Simulation summary

## AuCuTi2 [P4mm, no. 99], (110)-oriented surface, 6.8 Å thick
r2SCAN results
remark: doubtful: it includes the strain energy of another functional's geometry
γ_surf: 1.82 J/m^2

## Sn, (001) film, about 9 Å thick, with Si for the outermost Sn
PBEsol results
electronic density of states near the Fermi level (within about 0.2 eV): 0.476 states/eV per atom

## orthorhombic AsZn, (010)-oriented surface, 3.7 Å thick
PBE results
calculated bandgap: 1.14 eV
experiment: bulk AsZn (Pbca): band gap = 0.9 eV (diffuse reflectance)

## S8TaW3 [Pmm2, no. 25], indium substitutional on tungsten (InW) (site 3 of 3), site fraction 1/6
r2SCAN+D3(BJ) results
electronic density of states near the Fermi level (within about 0.4 eV): 0.417 states/eV per atom